GGA-PBEsol run on cubic molybdenum monocarbide (F-43m, cubic) finished: mass density = 7.169 g/cc, average nearest-neighbor distance = 2.010 angstrom, length of lattice vector a = 4.642 angstrom, average nearest-neighbor distance at the 4-coordinate Mo site = 2.010 angstrom [experiment: MoC (phase not stated): density = 8.48 g/cm³ (pycnometry)]
PBE0@PBE run on orthorhombic niobium pentoxide (Pmmn, orthorhombic) finished: theoretical band gap E_g = 4.8 eV [experiment: Nb2O5 (phase not stated): band gap = 3.4 eV (n-type)]
PBE0 run on trigonal Al2InN3 (P3m1, trigonal), uniaxial strain ε = +3% along [11-20] finished: theoretical band gap E_g = 2.8 eV
r²SCAN run on hexagonal ReHfSi (P-62m, hexagonal) finished: enthalpy of formation = -0.8 eV per atom
MACE-MPA-0 (machine-learned potential) run on tetragonal Ni2YSi2 (I4/mmm, tetragonal), ε_biax = +2.25% in the (001) plane finished: cell volume per atom = 16 Å³ per atom [experiment: unstrained Ni2YSi2 (I4/mmm): volume = 14.97 Å³/atom (diffraction)]
rigid-ion Morse (force field) run on orthorhombic TiZr2O6 (Immm, orthorhombic) finished: cell volume per atom = 11 Å³ per atom
GGA-PBE run on orthorhombic GaZrSrSb (Amm2, orthorhombic) finished: distance from Zr to its farthest first-shell neighbor = 2.971 angstrom
MACE-MPA-0 (machine-learned potential) run on L11 CuNi (R-3m, rhombohedral), ε_biax = -1.2% in the (0001) plane finished: strain energy = 3.941 meV atom⁻¹, average in-plane normal stress (+ tensile, − compressive) = -4.783 GPa
LDA run on B2 ZnAu (Pm-3m) finished: enthalpy of formation = -0.3 eV per atom [experiment: formation enthalpy = -46.1 kJ/mol (298 K)]
GGA-PBEsol run on Ta4NbN5 (Amm2), -3% biaxial strain in the (001) plane, other dimensions held finished: strain energy = 60.56 meV atom⁻¹, average in-plane normal stress (+ tensile, − compressive) = -31.80 GPa
PET-OMat-S (machine-learned potential) run on tetragonal SnCaRb2Br6 (P4/mmm, tetragonal) (remark: without LO-TO splitting) finished: highest-frequency Γ mode without LO–TO splitting = 191 cm⁻¹
r²SCAN run on HfWO5 (Pm), +1.2% shear strain between [010] and [001] finished: electron band mass = 0.75 m_0
MACE-MPA-0 (machine-learned potential) run on trigonal In6PAs5 (P3m1, trigonal) finished: cell volume per atom = 29 Å³ per atom
optB88-vdW run on tetragonal Mg5S2Se2Te (I-4m2, tetragonal) (remark: without LO-TO splitting) finished: highest-frequency Γ mode without LO–TO splitting = 355 cm⁻¹
LDA run on hexagonal cobalt aluminide (P-6m2, hexagonal) finished: net spin moment = 0.2 Bohr magnetons per atom
GGA-PBEsol run on hexagonal VTaBe2B2 (P-6m2, hexagonal) finished: electronic DOS in a window of about ±0.2 eV centered on the Fermi energy = 0.129 states/eV per atom
GGA-PBE run on orthorhombic calcium titanate (Amm2, orthorhombic) finished: cell volume per atom = 12 Å³ per atom [experiment: CaTiO3 (Pnma): volume = 11.18 Å³/atom (diffraction)]
SevenNet-l3i5 (machine-learned potential) run on tetragonal TiZrBa2O6 (P4/mmm, tetragonal), uniaxial strain ε = +0.8% along [110] finished: cell volume per atom = 14 Å³ per atom
rev-vdW-DF2 run on Ag2CuIn (P3m1) (remark: doubtful: the k-mesh, or the interpolation on it, may be too coarse) finished: electronic DOS in a window of about ±0.2 eV centered on the Fermi energy = 0.299 states/eV per atom
GGA-PBE run on MnP-type nickel monosilicide finished: enthalpy of formation = -0.5 eV per atom [experiment: formation enthalpy = -20.5 kcal/mol (298 K)]
GGA-PBEsol run on monoclinic Co2GeSi (P2_1, monoclinic), uniaxial strain ε = -0.75% along [100] finished: strain energy = 0.537 meV atom⁻¹, uniaxial stress (tension positive) = -1.985 GPa
MACE-MPA-0 (machine-learned potential) run on orthorhombic SiGeO4 (Cmmm, orthorhombic) finished: cell volume per atom = 9 Å³ per atom
GGA-PBEsol run on antiperovskite MgCCo3 (Pm-3m, cubic), treated as non-magnetic (remark: doubtful: it includes the strain energy of another functional's geometry) finished: energy difference ΔE relative to the calculation started from ferromagnetic (FM) order = 9.48 meV per Co atom
PET-OMat-S (machine-learned potential) run on Ag3Ga3Sn2 (Pmm2), at 0.5 GPa finished: cell volume per atom = 21 Å³ per atom
GGA-PBE run on monoclinic MnPb4S2Te3 (C2/m, monoclinic) finished: net spin moment = 0.5 Bohr magnetons per atom
GGA-PBEsol run on tetragonal lithium zinc phosphate (I-4, tetragonal) finished: theoretical lowest direct bandgap = 5.123 eV
WC run on L12 GaFe3, under uniaxial strain of +3% in the [001] direction, other dimensions fixed finished: net spin moment = 1.7 Bohr magnetons per atom
LDA run on trigonal NbWS3Te (P3m1, trigonal) finished: electronic DOS in a window of about ±0.2 eV centered on the Fermi energy = 0.705 states/eV per atom
GGA-PBEsol run on rutile SnO2 (P42/mnm) finished: electron band mass = 0.18 m_0 [experiment: electron mass = 0.3 m_e (density-of-states)]
r²SCAN run on hcp aluminum, ε_biax = -0.5% in the (0001) plane finished: theoretical band gap E_g = 0.0 eV [experiment: unstrained Al (phase not stated): band gap = 0 eV (a metal, no gap)]
r2SCAN+D4 run on trigonal In2SSe2 (P3m1, trigonal), P = 6 GPa finished: cell volume per atom = 22 Å³ per atom
LDA run on trigonal AlIn3N4 (P3m1, trigonal) (remark: doubtful: it includes the strain energy of another functional's geometry) finished: enthalpy of formation = -0.5 eV per atom